First-principles data

LiH4PCO3 [P2_1/c], +2.4% uniaxial strain along [010], other dimensions held / r²SCAN+D3(BJ) / mean nearest-neighbor separation: 1.279 Å / shortest bond length from H to its first coordination sphere: 0.993 Å / longest center-to-vertex distance in the H coordination polyhedron: 1.090 Å
SnSi5C6 [R3], -1% uniaxial strain along [0001] / GFN1-xTB (tight binding) / hole effective mass (harmonic mean over directions): 0.943 mₑ / ΔE vs. the undeformed cell: 1.492 meV atom⁻¹ / uniaxial stress σ (positive in tension): -4.135 GPa
TaIrCo4 [F-43m], +0.75% biaxial strain in the (001) plane / PBEsol / atomic volume: 12.0 Å3/atom
UAgGa [P6_3/mmc] / LDA / magnetic moment per atom: 0.84 μB per atom
YbAsO4 [I41/amd] / HSE12 (remark: 4f levels left out) / calculated minimum direct band gap: 6.552 eV
Sn3S5Te [P31m] / HSE06+D3(BJ) / calculated minimum direct band gap: 1.869 eV
C15 ScNi2, +2% uniaxial strain along [001] / LDA / average DOS within approximately ±0.2 eV of the Fermi level: 0.725 states/eV per atom
CoFeAl [I4mm] / SevenNet-l3i5 (machine-learned potential) (remark: doubtful: it relaxed to a cell whose proportions differ from the given one's by over 8%) / isotropic shear modulus μ (Hill approximation): 34.84 GPa / Young's modulus E in the Hill approximation: 96.86 GPa / single-crystal elastic constant C11: 160.8 GPa / single-crystal elastic constant C12: 158.3 GPa / single-crystal elastic constant C13: 131.0 GPa / single-crystal elastic constant C33: 164.0 GPa
B2 RhTi [Pm-3m] / rSCAN / atomic volume: 14.8 Å3/atom; vs experiment: RhTi (P4/mmm): volume = 14.60 Å³/atom (diffraction)
Ti4Ir2Si3Ge [Cm] / HSE06 / calculated bandgap: 0.00 eV
SnSi3O8 [C2], +4.5% biaxial strain in the (001) plane, other dimensions held / MACE-MPA-0+D3(BJ) (machine-learned potential) (remark: doubtful: the cells may differ in a second way, such as a distortion that only some of them made, so their differences needn't come from the stated change) / ΔE vs. the undeformed cell: 5.297 meV atom⁻¹
NbW3S3Se5 [P3m1] / rev-vdW-DF2 / atomic volume: 19.8 Å3/atom
CaLaSeS [P4mm] / PBEsol / single-crystal elastic constant C33: 167.6 GPa / single-crystal elastic constant C44: 25.23 GPa / Poisson's ratio from the Hill-averaged bulk and shear moduli: 0.265 / longitudinal acoustic velocity (polycrystalline average): 5.032 km s⁻¹ / v_t (polycrystal): 2.847 km s⁻¹ / Debye temperature Θ_D from the average sound velocity: 322.4 K
Al4SSe5 [C2/m] / r2SCAN / hole effective mass (harmonic mean over directions): 0.806 mₑ
KAlO2 [P63/mmc] / GW (G0W0 from PBE) / calculated bandgap: 7.07 eV
In2Ga4Te3S3 [Cm], +4.5% shear strain between [010] and [001] / optB88-vdW / ΔE vs. the undeformed cell: 1.561 meV atom⁻¹ / shear component of the stress tensor: 0.393 GPa